First-principles data

[DFT (PBEsol)] Lu2ZrTaN4 [P2/m, No. 10], lattice parameters set to Sc2ZrTaN4 values: density of states within about 0.2 eV of the Fermi energy = 0.261 states/eV per atom
[r2SCAN meta-GGA] Pd9Ni2Au [P4/mmm, No. 123], pressure: 6 GPa (remark: doubtful): V/N = 14.2 Å^3/atom
[r2SCAN meta-GGA] V2B [I4/mcm, No. 140]: density of states within about 0.2 eV of the Fermi energy = 0.570 states/eV per atom
[DFT-LDA] GaSF [P3m1, No. 156]: V/N = 18.1 Å^3/atom
[r2SCAN meta-GGA] Ru12AlSi3 [P4/mmm, No. 123]: density of states within about 0.4 eV of the Fermi energy = 1.388 states/eV per atom
[DFT (PBEsol)] Cs2KInF6 [Fm-3m, No. 225], lattice parameters set to Cs2KNiF6 values: bulk modulus B = 66 GPa
[r2SCAN meta-GGA] Ti5WMn4 [P4/mmm, No. 123]: density of states within about 0.2 eV of the Fermi energy = 1.106 states/eV per atom
[MACE-MPA-0 (machine-learned potential)] Ba2BiAsO6 [Fm-3m, No. 225]: G_Hill = 58.37 GPa, Young's modulus (Voigt–Reuss–Hill average) = 151.9 GPa, ν (Hill average) = 0.301, polycrystalline longitudinal elastic wave velocity vl = 5.336 km s⁻¹, transverse sound velocity vt of the polycrystalline aggregate = 2.845 km s⁻¹, ΘD (elastic) = 383.1 K
[SevenNet-l3i5 (machine-learned potential)] RhBi2 [C2/m, No. 12]: V/N = 25.8 Å^3/atom [experimental value: RhBi2 (P21/c): volume = 24.14 Å³/atom (diffraction)]
[DFT (PBEsol)] GaBPAs [R3m, No. 160], biaxial ε∥ = +2.4%, (0001) plane: strain energy = 12.88 meV atom⁻¹, mean in-plane normal stress in the tension-positive convention = 5.152 GPa
[HSE06+D3(BJ)] TaSn3Se8 [P-3m1, No. 164], lattice parameters set to TaSn3S8 values: density of states within about 0.4 eV of the Fermi energy = 0.136 states/eV per atom
[r2SCAN meta-GGA] La2NiVO6 [R-3, No. 148], pressure: 4.5 GPa: ΔV/V = -2.360 %
[PET-OMat-S (machine-learned potential)] ZrCo7 [Fm-3m, No. 225], lattice parameters set to ZrIr7 values: G_Hill = 24.88 GPa, Young's modulus (Voigt–Reuss–Hill average) = 58.59 GPa, C11 = 48.84 GPa, C12 = 20.98 GPa, C44 = 36.68 GPa, ν (Hill average) = 0.177
[HSE06 hybrid DFT] MgGa2Se4 [R3m]: theoretical min. direct gap = 0.584 eV [experimental value: MgGa2Se4 (defect chalcopyrite-like, tetragonal, I-4): band gap = 2.96 eV (powder, 300 K, UV-Vis-NIR diffuse reflectance)]
[LDA (VWN)] Pd3NiCu2 [P4/mmm, No. 123]: density of states within about 0.2 eV of the Fermi energy = 0.955 states/eV per atom, spin polarization near the Fermi level = -51.76 %, maximum spin magnetic moment on a single atom = 0.810 μ_B
[vdW-DF3-opt2] CaPAsO6 [P312, No. 149]: theoretical min. direct gap = 4.777 eV
[DFT (PBEsol)] Hf2ZrCrN4 [Pmmm, No. 47]: magnetic moment = 0.30 Bohr magnetons per atom
[HSE06 hybrid DFT] CaPbMo2O8 [I-4]: V/N = 14.2 Å^3/atom
[TPSS] AlB2-type niobium diboride: V/N = 9.3 Å^3/atom
[DFT (PBEsol)] Na2CuSbS4 [Amm2, No. 38], biaxial ε∥ = -1.5%, (001) plane: mean in-plane normal stress in the tension-positive convention = -0.541 GPa
[PET-OMat-S (machine-learned potential)] W5Co [Cmmm, No. 65], uniaxial strain ε = -0.75% along [100]: strain energy = 0.760 meV atom⁻¹, stress along the uniaxial loading direction (positive for tension) = -2.081 GPa
[MACE-MPA-0 (machine-learned potential)] La6Sn3O2 [I4/mmm]: ΔHf = -1.59 eV/atom
[r2SCAN+D3(BJ)] CS2 [Cmce], +4.5% biaxial strain in the (010) plane: strain energy = 2.381 meV atom⁻¹, mean in-plane normal stress in the tension-positive convention = 0.291 GPa
[TM] Y2ZnSi [P4/mmm, No. 123]: ⟨vF⟩ = 3.809 10⁵ m/s
[rev-vdW-DF2] H4PbNCl3 [R3, No. 146] (remark: without LO-TO splitting): highest optical phonon frequency at Γ = 3281 cm^-1
[PET-OMAD-S (machine-learned potential)] Nb2PbC [P63/mmc]: V/N = 16.2 Å^3/atom
[PET-OMat-S (machine-learned potential)] NiZrGeAs [P4/nmm, No. 129]: G_Hill = 80.52 GPa, Young's modulus (Voigt–Reuss–Hill average) = 199.3 GPa, C11 = 230.3 GPa, C12 = 79.49 GPa, C13 = 79.08 GPa, C33 = 204.5 GPa
[PET-OMAD-S (machine-learned potential)] KPb3 [R-3m, No. 166]: ΔHf = -0.12 eV/atom
[r2SCAN+SOC] PtCo3 [Pm-3m, No. 221], biaxial ε∥ = -0.8%, (110) plane: density of states within about 0.2 eV of the Fermi energy = 0.843 states/eV per atom, maximum spin magnetic moment on a single atom = 2.016 μ_B, largest orbital moment magnitude on any atom = 0.071 μ_B
[DFT (PBEsol)] Pd4Co5 [I4/mmm, No. 139]: V/N = 12.4 Å^3/atom
[r2SCAN meta-GGA] AgAuBi8 [C222, No. 21] (remark: doubtful): density of states within about 0.2 eV of the Fermi energy = 0.365 states/eV per atom
[HSE06 hybrid DFT] Ba2RuMgN [P4/mmm, No. 123]: density of states within about 0.2 eV of the Fermi energy = 0.500 states/eV per atom, G_Hill = 28.43 GPa, Young's modulus (Voigt–Reuss–Hill average) = 72.41 GPa, C11 = 88.59 GPa, C12 = 5.49 GPa, C13 = 25.68 GPa